DFT results

We ran PBEsol on the (11-20) surface of HfTaC2 (space group R-3m) (6.4 Å film) and found that its work function Φ is 3.84 eV.

We ran LDA on a freestanding sheet of 1T-NbSe2 (space group P-3m1) (2 ML) and found that its work function Φ is 5.11 eV. Measurements on NbSe2 (P63/mmc) find a work function of 5.9 eV.

We ran PBE on substitutional lead on the scandium site (Pb_{Sc}) in a sheet of ScSbTe3 (1 of 4 replaced) (remark: doubtful) and found that its work function Φ is 5.31 eV.

We ran PBE on a MnP-type NiGe(100) slab (5.3 Å thick film) and found that its work function Φ is 4.47 eV.

When the (110) surface of IrNiSi2 (space group Pmm2) (8.9 Å film) is calculated with PBEsol, the work function Φ is 5.02 eV.

When a LiCuIn4(100) slab (space group I422) (13.5 Å thick film) is calculated with PBE, the work function Φ is 3.80 eV.

When a freestanding sheet of NbS2 (space group P63/mmc) (3 ML) is calculated with LDA, the work function Φ is 6.39 eV.

We ran PBE on a (001) surface slab of CaSi (roughly 10 Å in thickness, outermost Ca sites occupied by Sc) and found that its work function Φ is 3.70 eV.